Computed values

Q: What does revPBE give for BiO4I [Pca2_1]?
A: The energy of formation is -0.57 eV per atom.

Q: What does r2SCAN+rVV10, harmonic give for WOCl4 [I4]?
A: The highest phonon at Γ with LO-TO splitting is 918 cm⁻¹.

Q: What does revPBE give for VMg2BiO6 [Pnma]?
A: The electronic permittivity is 3.85.

Experimentally, Ba (Im-3m) has a bulk modulus of 10.3 GPa (300 K).
Q: What does RPBE give for Ba-I?
A: The bulk modulus is 8 GPa.

Q: What does HSEsol give for Tl2BiP2S7 [C2/c]?
A: The lattice constant a is 23.010 Å, the lattice constant b is 6.653 Å, the lattice constant c is 18.649 Å and the cell angle β is 120.66 degrees.

Q: What does PBEsol give for cubic RbBH4 [F-43m]?
A: The isotropic shear modulus is 8.36 GPa, the isotropic Young's modulus is 21.0 GPa, the isotropic Poisson's ratio is 0.254, the elastic constant C11 is 34.1 GPa, the elastic constant C12 is 4.3 GPa and the elastic constant C13 is 4.3 GPa.

Experiment gives MgF2 (P42/mnm) a band gap of 12.2 eV.
Q: What does PBE0 give for rutile MgF2 [P42/mnm] (on the r2SCAN structure)?
A: The computed least direct gap is 10.24 eV.

As measured, BiSI (Pnma) has a band gap of 1.51 eV (powder, diffuse reflectance).
Q: What does B3LYP give for demicheleite-(I) (BiSI) [Pnma] (structure from r2SCAN with the rVV10 vdW correction) (remark: it relaxed far from the starting structure)?
A: The computed band gap is 2.84 eV.

As measured, InMnCu2 (Fm-3m) has a = 6.217 Å (diffraction).
Task: estimate the PBE result for InMnCu2 [Fm-3m].
Answer: lattice constant a 6.204 Å

When AlN (P63mc) is measured, the formation enthalpy is -76.1 kcal/mol (298 K, dissociation pressure).
Q: What does r2SCAN+rVV10 give for AlN [F-43m]?
A: The energy of formation is -1.65 eV per atom.

Experiment gives Er2S3 (P21/m) a band gap of 2.58 eV (monoclinic, single crystal).
Task: estimate the G₀W₀@PBE result for delta-Er2S3 (at the r²SCAN equilibrium geometry) (remark: 4f levels left out).
Answer: computed least direct gap 2.68 eV

Task: estimate the PBE result for tetragonal Na3PS4 [P-42_1c].
Answer: highest phonon at Γ with LO-TO splitting 541 cm⁻¹